compound; space group; theory; volume [Å^3/atom]; experiment
VRh8; I4/mmm; PBEsol; 13.4; -
orthorhombic MgHfPd2; Cmmm; HSE12; 17.5; -
tetragonal hafnium oxide; -; r²SCAN; 11.1; HfO2 (P21/c): volume 11.53 Å³/atom (diffraction)
hexagonal V4AlC2P; P-6m2; r²SCAN; 11.5; -
tetragonal Tl2SnFCl5; I4mm; r²SCAN; 26.8; -
monoclinic CsNa2Ag3P2; C2/m; PET-OMat-S (machine-learned potential); 25.6; -
Ag2PdSn; P-6m2; r²SCAN; 18.9; -
monoclinic ordered Rb0.5Li0.5HBrCl; C2; PBEsol; 24.6; -
orthorhombic Zr4C2NO; Cmmm; BEEF-vdW; 12.7; -
tetragonal ordered FrNa0.75Li0.25Te; I-42m; r²SCAN; 40.6; -
hexagonal NiPdGe; P-62m; SOGGA; 13.1; -
triclinic Ca10LiIn; P-1; PET-OMat-S (machine-learned potential); 38.3; -
hexagonal U2OsAl3; P63/mmc; SevenNet-0 (machine-learned potential); 18.3; -
In8Al2AsPSb8; C222; HSE06; 32.1; -
YNi4SnAl2; C2/m; PBEsol; 15.2; -
Sc2GeN; P63/mmc; r²SCAN; 15.3; -
Fe3Co2; I4/mmm; MACE-MPA-0 (machine-learned potential); 11.7; -
Rb2BaCd2S4; C2/m; HSE06; 31.4; -
orthorhombic MgAl3Sc2Cd2; Immm; PET-OMAD-S (machine-learned potential); 19.0; -
orthorhombic CsKSiF2Br2Cl2; F222; PBEsol; 27.2; -
Hf2Ta2CN3; P-3m1; PBEsol; 11.0; -
orthorhombic ordered CsNa0.5Li0.5Te0.5Se0.5; I212121; PBEsol; 33.8; -
tetragonal Nb2Mo; I4/mmm; SG4; 16.7; -
tetragonal BaNiZnAs2; I-4m2; SevenNet-l3i5 (machine-learned potential); 21.4; -
monoclinic Hf2PtSe3Te3; Cm; rVV10; 27.5; -
orthorhombic MgPb2Sn2Se5; Imm2; PET-OMat-S (machine-learned potential); 27.5; -
orthorhombic hafnium(IV) nitride; Pnma; HSE06; 12.1; Hf3N4 (I-43d): volume 10.75 Å³/atom (diffraction)
MnGa12; Im-3; MACE-MPA-0 (machine-learned potential); 17.6; -
triclinic Na4MgSiGeSe6; P1; r²SCAN; 23.8; -
tetragonal La4YSe5; I4/mmm; PET-OMAD-S (machine-learned potential); 26.5; -
Ti6CuTe2; P-62m; PBEsol; 17.1; -
Pd10ZnCuBi2; I4/mmm; r²SCAN; 17.0; -